DFT results

Calculations on In4S2SeTe3 [Imm2] with DFT (PBEsol) yield an average volume per atom of 25.7 A^3/atom. Calculations on the (110) surface of Fe3Ge [Fm-3m] (4.0 Å film) with DFT (PBEsol) yield a density of electronic states g(E) within roughly 0.2 eV on either side of the Fermi level of 1.031 states/eV per atom, a spin polarization near the Fermi level of -49.07 % and a maximum local spin moment of 2.644 Bohr magnetons. Calculations on SrCu2SiS4(100) surface [I-42m] (15.3 Å thick layer) with DFT (PBEsol) yield an E_surf of 0.42 J/m². With DFT (r2SCAN), we obtain for BiTaO4 [P-1] an a of 5.591 Å, a lattice parameter b of 7.696 Å and a c-axis lattice parameter of 7.799 Å. Measurements on it find a = 7.663, b = 5.588, c = 7.787 Å (neutron powder diffraction refinement, on the paper's own axes). Calculations on titanium(II) selenide(11-20) surface [P-6m2] (8.4 Å thick layer) with DFT (PBEsol) yield a density of electronic states g(E) within roughly 0.2 eV on either side of the Fermi level of 0.789 states/eV per atom. With MACE-MPA-0+D3(BJ) (machine-learned potential), we obtain for Al4TiGeO10 [Amm2] an incompressibility of 196 GPa. Calculations on the (110) surface of Ta2WMn [P4/mmm] (4.4 Å film) with DFT (PBEsol) yield a density of electronic states g(E) within roughly 0.2 eV on either side of the Fermi level of 1.380 states/eV per atom, a spin polarization near the Fermi level of -17.84 % and a maximum local spin moment of 1.392 Bohr magnetons. With DFT (r2SCAN), we obtain for a Ge-for-Sb substitution (site 2 of 2) in Y5ScSb6 [C2/m] (1/18 substitution) a density of electronic states g(E) within roughly 0.4 eV on either side of the Fermi level of 0.160 states/eV per atom. With DFT (r2SCAN), we obtain for InAlGa3Sb5 [Cm] a hole effective mass (harmonic mean over directions) of 0.081 m_0, an optical transition energy (median) of 3.355 eV and an enthalpy of mixing ΔH_mix from the Imm2 end members InAl4Sb5 and InGa4Sb5 of 2.445 meV per atom. Calculations on a Ge-for-Al substitution (site 3 of 3) in In4GaAl3Sb8 [Cm] (doped with 16.7% germanium) with DFT (r2SCAN) yield an a of 14.91 Å, a lattice parameter b of 4.518 Å, a c-axis lattice parameter of 15.60 Å, a mean dopant–neighbour distance over the 4 closest atoms of 2.731 Å and a lattice volume change on a per-atom basis of 0.763 %. Calculations on Y4CNO2 [I4/mmm] with SOGGA yield a density of electronic states g(E) within roughly 0.4 eV on either side of the Fermi level of 0.205 states/eV per atom. With AM05, we obtain for a neutral Nb-on-Pd antisite in NbPdGe [P-62m] (27-atom cell, chemical potentials of the pure elements) (remark: doubtful: it includes the strain energy of another functional's geometry) a formation energy of 0.00 eV. With r2SCAN+rVV10+SOC, we obtain for a Pb-for-Sn substitution in SnZrNb2S8 [P3m1] (1/4 substitution) a density of electronic states g(E) within roughly 0.4 eV on either side of the Fermi level of 0.349 states/eV per atom. Calculations on a Cu-for-Ag substitution in AuAg2Sn [P4/mmm] (1/16 substitution) with hybrid DFT (HSE06) yield a density of electronic states g(E) within roughly 0.4 eV on either side of the Fermi level of 0.257 states/eV per atom. With DFT (r2SCAN), we obtain for a neutral vacancy on the Hg sublattice (site 1 of 2) in CdHg2Zn3S6 [P3m1] (periodic cell with 48 atoms) a computed largest eigenvalue gap in the neighborhood of the Fermi level of 1.179 eV and a computed energy of the lowest unoccupied state relative to the highest occupied state of 0.000 eV. With hybrid DFT (HSE06), we obtain for a Sn-for-As substitution (next to 3 Ga and 1 In) in InGa3As3Sb [P3m1] (1/12 substitution) a computed energy of the lowest unoccupied state relative to the highest occupied state of 0.000 eV. Calculations on AgAuB2O4 [C2] with PBEsol+D3(BJ) yield a CBM effective mass of 0.81 m_0. Calculations on a neutral vacancy on the Ir sublattice in SrMg2Ir4Si4 [I-42m] (periodic cell with 33 atoms) with DFT (PBEsol) yield a density of electronic states g(E) within roughly 0.4 eV on either side of the Fermi level of 0.336 states/eV per atom. With DFT (LDA), we obtain for Nb4N5(110) surface [I4/m] (4.8 Å thick layer) a density of electronic states g(E) within roughly 0.2 eV on either side of the Fermi level of 0.360 states/eV per atom. Calculations on ZrMnPt2 [P4/mmm] with DFT (r2SCAN) yield an a of 4.040 Å and a c-axis lattice parameter of 3.944 Å. With hybrid DFT (HSE06), we obtain for Sr3SeF3 [R-3] a computed largest eigenvalue gap in the neighborhood of the Fermi level of 2.375 eV and a computed energy of the lowest unoccupied state relative to the highest occupied state of 1.359 eV. Calculations on a neutral vacancy on the Fe sublattice (site 1 of 3) in Fe3AlN4 [R3m] (periodic cell with 32 atoms) with DFT (PBEsol) yield an average outward breathing displacement of the defect's nearest neighbours of 0.114 Å and a largest displacement of a host atom of 0.121 Å. Calculations on a neutral Cu interstitial in Sc3GaAl4N8 [Cm] (32-atom cell, from the pure elements) with MS1 (remark: doubtful: it includes the strain energy of another functional's geometry) yield a formation energy of 5.25 eV. With DFT (PBEsol), we obtain for a neutral vacancy on the N sublattice (next to 3 Nb and 2 Ta) in ordered Ta0.5Nb0.5N [P321] (periodic cell with 36 atoms) a density of electronic states g(E) within roughly 0.4 eV on either side of the Fermi level of 0.223 states/eV per atom. With r2SCAN+SOC, we obtain for a neutral Bi-on-Mg antisite (10-fold site) in Mg6AuBi2 [P-62m] (27-atom cell) a density of electronic states g(E) within roughly 0.4 eV on either side of the Fermi level of 0.238 states/eV per atom. With DFT (PBEsol), we obtain for a neutral vacancy on the Rh sublattice (next to 12 Rh) in Rh7In [Fm-3m] (In-rich case, periodic cell with 32 atoms) a formation energy of 2.61 eV. Calculations on MgZr5ScSn [Amm2] with PET-OMat-S (machine-learned potential) yield a speed of sound (shear waves, polycrystal) of 2.522 km s⁻¹ and a Debye temperature Θ_D from the average sound velocity of 297.1 K. Calculations on a neutral vacancy on the Cd sublattice (site 4 of 5) in Cd5HgSeTe5 [P3m1] (36-atom cell, chemical potentials of the pure elements) with hybrid DFT (HSE06) (remark: doubtful: it includes the strain energy of another functional's geometry) yield a formation energy of 3.27 eV. Calculations on Ti4AuInC2(11-20) surface [P-6m2] (7.7 Å thick layer) with DFT (PBEsol) yield a density of electronic states g(E) within roughly 0.2 eV on either side of the Fermi level of 0.758 states/eV per atom. With DFT (PBEsol), we obtain for a (100) film of Pt3Ni (about 8 Å thick) an a of 3.827 Å, a lattice parameter b of 7.641 Å, a mean NN distance of 2.627 Å and a distance between the outermost atomic planes of 5.662 Å. With DFT (r2SCAN), we obtain for an Al-for-Pd substitution in KNaPdSe2 [Cmc21] (1/6 substitution) an a of 3.773 Å, a lattice parameter b of 11.49 Å, a c-axis lattice parameter of 11.68 Å, a mean dopant–neighbour distance over the 4 closest atoms of 2.444 Å and a lattice volume change on a per-atom basis of 0.908 %. With DFT (r2SCAN), we obtain for a Si-for-In substitution in Li2In2STe3 [C2] (1/8 substitution) a computed largest eigenvalue gap in the neighborhood of the Fermi level of 1.515 eV and a computed energy of the lowest unoccupied state relative to the highest occupied state of 0.000 eV.